DFT results

Formula	Space group	Case	Method	Remark	Result	experimental value
Nb<sub>3</sub>Ni<sub>2</sub>	No. 139	-	MACE-MPA-0 (machine-learned potential)	-	bulk modulus B 173 GPa	-
Ir<sub>2</sub>Au	No. 139	lattice fixed to that of Ir<sub>2</sub>Pt	PBEsol	-	ab-plane ρ × λ 6.000 10⁻¹⁶ Ω m²; out-of-plane (c-axis) ρλ product 6.050 10⁻¹⁶ Ω m²	-
La<sub>2</sub>Pb<sub>2</sub>SO<sub>3</sub>Cl<sub>2</sub>	No. 6	-	SevenNet-0+D3(BJ) (machine-learned potential)	-	bulk modulus B 41 GPa	-
HfZrMo2	P4/mmm	-	PBEsol	without LO-TO splitting	highest phonon wavenumber at q = 0 (without LO–TO splitting) 206 cm-1	-
Zr<sub>2</sub>Co<sub>2</sub>Ag	No. 71	ε<sub>biax</sub> = +1.5% in the (001) plane, all other strains zero	EAM (force field)	doubtful: it relaxed to a cell whose proportions differ from the given one's by over 8%	strain energy 6.738 meV/atom; half-trace of the in-plane stress tensor (compression negative) 4.119 GPa	-
MgSiAsP	No. 24	-	optB86b-vdW	-	theoretical bandgap 1.24 eV	-
LaAgZnAl<sub>2</sub>	No. 44	-	AM05	-	density of states within about 0.2 eV of the Fermi energy 0.482 states/eV per atom	-
Zn<sub>2</sub>MnI<sub>6</sub>	No. 162	-	r2SCAN+rVV10	-	m<sub>e</sub>* 0.62 m_e	-
Co<sub>4</sub>HfNbSi<sub>4</sub>	No. 65	-	HSE12s	-	cell volume per atom 12.6 Å^3/atom	-
Al<sub>6</sub>AsSb<sub>5</sub>	No. 156	-	PBEsol	without LO-TO splitting	highest phonon wavenumber at q = 0 (without LO–TO splitting) 352 cm-1	-
LaAlF<sub>6</sub>	No. 225	-	DD-r2SCANH	-	theoretical bandgap 13.09 eV	-
Al3NP2	Imm2	-	PBEsol+D3	doubtful: the gap is so narrow that the bands may be inverted	hole effective mass (harmonic mean over directions) 0.492 m_e	-
TaMoIrPt	No. 47	-	MACE-MPA-0 (machine-learned potential)	-	isotropic shear modulus μ (Hill approximation) 142.3 GPa; Young's modulus (Voigt–Reuss–Hill average) 367.5 GPa; Poisson's ratio (Voigt–Reuss–Hill average) 0.291; polycrystalline longitudinal elastic wave velocity v<sub>l</sub> 5.233 km s⁻¹; shear sound speed (polycrystalline) 2.843 km s⁻¹; Debye temperature (elastic) 377.5 K	-
KAgF6	R-3m	at 3 GPa	PBEsol	without LO-TO splitting	highest phonon wavenumber at q = 0 (without LO–TO splitting) 630 cm-1	-
Cs<sub>3</sub>Au<sub>2</sub>I	No. 71	uniaxial strain ∥ [001]: -3%, transverse dimensions constant	LDA	-	theoretical minimum vertical band gap 2.695 eV	-
La4Ru4Si3Ge	I4mm	at 1.5 GPa	rev-vdW-DF2	-	density of states within about 0.4 eV of the Fermi energy 0.679 states/eV per atom	-
Hg<sub>4</sub>ZnS<sub>2</sub>Te<sub>3</sub>	No. 160	lattice fixed to that of Cd<sub>4</sub>ZnS<sub>2</sub>Te<sub>3</sub>	r2SCAN	-	frequency of the lowest Γ-point optical mode (negative values denote imaginary frequencies) 13.48 cm-1	-
SrAl<sub>2</sub>O<sub>4</sub>	No. 227	-	r2SCAN+rVV10	-	cell volume per atom 11.5 Å^3/atom	SrAl2O4 (P21): volume 13.71 Å³/atom (diffraction)
TiTa<sub>2</sub>NbC<sub>4</sub>	No. 25	-	r2SCAN+SOC	-	E<sub>f</sub> -0.84 eV per atom	-
MgHgPb<sub>2</sub>P<sub>4</sub>	No. 82	-	rSCAN	doubtful: it includes the strain energy of another functional's geometry	E<sub>f</sub> -0.02 eV per atom	-
Cs<sub>2</sub>Ag<sub>2</sub>ZrS<sub>3</sub>Se	No. 1	-	PBEsol	-	cell volume per atom 28.6 Å^3/atom	-
MgPSe3	R-3	-	HSE06+D3	-	unit cell dimension a 6.372 Å; length of lattice vector c 20.65 Å; density ρ 4.010 g/cc; average nearest-neighbour interatomic distance 2.294 Å; P–neighbour distance averaged over the 4 closest atoms 2.189 Å	a = 6.4 Å
HfS<sub>2</sub>	No. 166	uniaxial strain ∥ [0001]: +1%, transverse dimensions constant	PBE0	-	theoretical minimum vertical band gap 3.733 eV	-
ScAgSe<sub>2</sub>	No. 156	-	PBEsol	-	theoretical bandgap 0.96 eV	-
Sr<sub>3</sub>OSe<sub>2</sub>	No. 164	-	r2SCAN	-	cell volume per atom 25.8 Å^3/atom	-
Nb<sub>2</sub>MoAlC<sub>2</sub>	No. 186	-	PET-OMAD-S (machine-learned potential)	-	frequency of the lowest Γ-point optical mode (negative values denote imaginary frequencies) 63.22 cm-1	-
IrGe	No. 62	-	rev-vdW-DF2	-	cell volume per atom 16.2 Å^3/atom	volume 15.37 Å³/atom (diffraction)
TiHfW<sub>2</sub>N<sub>4</sub>	No. 25	-	rSCAN	-	magnetization M 0.04 Bohr magnetons per atom	-
MoSi2-type Ti2Pd	I4/mmm	-	PBEsol+DMFT	-	long-time d-shell moment in the paramagnet (maximum over sites) 0.103 μB; highest instantaneous on-site magnetic moment of the d electrons 1.664 μB; ratio of the quasiparticle effective mass to the band mass 1.174	-
BaTaO<sub>3</sub>	No. 221	-	r2SCAN+rVV10	-	E<sub>f</sub> -3.22 eV per atom	-
Y<sub>2</sub>SH<sub>4</sub>	No. 166	-	LDA	-	cell volume per atom 11.2 Å^3/atom	-
Cs<sub>2</sub>RbZn<sub>3</sub>H<sub>9</sub>	No. 166	-	MACE-MPA-0 (machine-learned potential)	without LO-TO splitting	highest phonon wavenumber at q = 0 (without LO–TO splitting) 1311 cm-1	-